HfTi2NbN4 [Pmm2]
functional: PET-OMat-S (machine-learned potential)
lowest zone-centre optic mode frequency (negative when imaginary): 156.1 cm⁻¹

Li2AgSbS4 [I-42m, tetragonal]
functional: optPBE-vdW
E_f: -0.74 eV per atom

Y2PdCd [P4/mmm]
functional: PET-OMAD-S (machine-learned potential)
volume per atom: 22.8 Å³ per atom

RuCuBi2O6 [R3, rhombohedral], pressurized to 6 GPa
functional: PBEsol
remark: not the ground state
volumetric strain: -10.40 %

Sr2MoH2 [Fmmm]
functional: r2SCAN
volume per atom: 23.8 Å³ per atom

Au2Zn [Cmc21, orthorhombic], lattice fixed to that of Au2Al
functional: HISS
mean density of states in a window of roughly ±0.2 eV centred on EF: 0.283 states/eV per atom

CaPtPb2O6 [Cmmm, orthorhombic], +4.5% axial strain in the [100] direction
functional: LDA
remark: doubtful: the average over energy may be far from the value at the Fermi level itself, and can even change the other way
mean density of states in a window of roughly ±0.2 eV centred on EF: 0.284 states/eV per atom

Al4P2AsSb [Amm2, orthorhombic]
functional: PET-OMat-S+D3(BJ) (machine-learned potential)
arithmetic mean of the Voigt and Reuss shear moduli: 36.64 GPa
Young's modulus (Voigt–Reuss–Hill average): 94.19 GPa
Hill-averaged Poisson ratio: 0.285
empirically estimated Vickers hardness: 5.533 GPa
longitudinal acoustic velocity (polycrystalline average): 6.058 km/s
polycrystalline transverse sound velocity: 3.320 km/s

In2GaAl3Sb6 [P-4m2, tetragonal]
functional: r2SCAN
E_f: -0.24 eV per atom

half-Heusler TiPdGe
functional: HSE06
calculated band-gap energy: 1.00 eV

CaMg5As4 [P-3m1, trigonal], biaxial ε∥ = -3%, (10-10) plane
functional: HSE06
length of lattice vector c: 13.43 Å
density: 3.572 g/cc
average nearest-neighbor distance: 2.663 Å
shortest Ca–neighbor distance in the first coordination shell: 2.992 Å
longest Ca bond length in the first coordination shell: 3.082 Å
strain along the (10-10) plane normal: 2.346 %

ε1-Cu3Ge [Pmmn, orthorhombic], (001) plane strained biaxially by +1.5%, remaining dimensions unchanged
functional: r2SCAN+SOC
mean density of states in a window of roughly ±0.2 eV centred on EF: 0.265 states/eV per atom
E_strain: 5.113 meV/atom
mean biaxial stress (tension positive): 4.311 GPa

GaAlTe2Se [Cc, monoclinic]
functional: r2SCAN
highest phonon frequency at q = 0 for the cell used in the calculation: 391.6 cm⁻¹
mixing enthalpy with respect to Cc GaAlSe3 and Cc GaAlTe3: 1.440 meV/atom

CaF2-type NiSi2, +3% uniaxial deformation along [110], cell otherwise fixed
functional: PBEsol
mean density of states in a window of roughly ±0.2 eV centred on EF: 0.308 states/eV per atom
mean Fermi speed: 6.570 10⁵ m/s
directionally averaged bare plasma frequency: 5.667 eV
(ρλ)_avg over directions: 12.37 10⁻¹⁶ Ω m²
E_strain: 8.324 meV/atom
uniaxial normal stress (compression negative): 6.754 GPa
measured: unstrained NiSi2 (Fm-3m): plasma energy = 4.6 eV (Drude fit to optical constants)

Li2AuGa [F-43m, cubic]
functional: optB86b-vdW
volume per atom: 14.8 Å³ per atom
measured: volume = 14.81 Å³/atom (diffraction)

SrZnIn [C2/m, monoclinic]
functional: r2SCAN
mean density of states in a window of roughly ±0.4 eV centred on EF: 0.470 states/eV per atom
highest phonon frequency at q = 0 for the cell used in the calculation: 160.3 cm⁻¹

HgSn4Se5 [I4/m, tetragonal]
functional: PET-MAD-S 1.6 (machine-learned potential)
E_f: -0.36 eV per atom

InSb [Cmcm, orthorhombic], biaxial ε∥ = +3.6%, (010) plane
functional: SevenNet-0 (machine-learned potential)
remark: doubtful
volume per atom: 31.7 Å³ per atom
measured: unstrained InSb (F-43m): volume = 33.85 Å³/atom (diffraction)

RbLiCd3O4 [Cm], +1% uniaxial strain along [010]
functional: DD-r2SCANH
calculated lowest direct band-gap energy E_dir: 2.868 eV

SrCu2Si2 [I4/mmm, tetragonal]
functional: WC
mean density of states in a window of roughly ±0.2 eV centred on EF: 0.324 states/eV per atom

ZrCoNiZn [F-43m, cubic], +1% axial strain in the [111] direction
functional: PBEsol
remark: without LO-TO splitting
highest phonon wavenumber at q = 0 (without LO–TO splitting): 233 cm⁻¹

Cd4SSeTe2 [P-42m, tetragonal], shear strain of +4.5% between the [001] and [100] directions
functional: PBE0
calculated band-gap energy: 1.79 eV

TaMo2 [P4/mmm, tetragonal]
functional: HSE06
volume per atom: 16.1 Å³ per atom

Mo2AlRh [Cmmm, orthorhombic]
functional: HSE06
remark: doubtful
mean density of states in a window of roughly ±0.2 eV centred on EF: 0.452 states/eV per atom
mean Fermi speed: 6.047 10⁵ m/s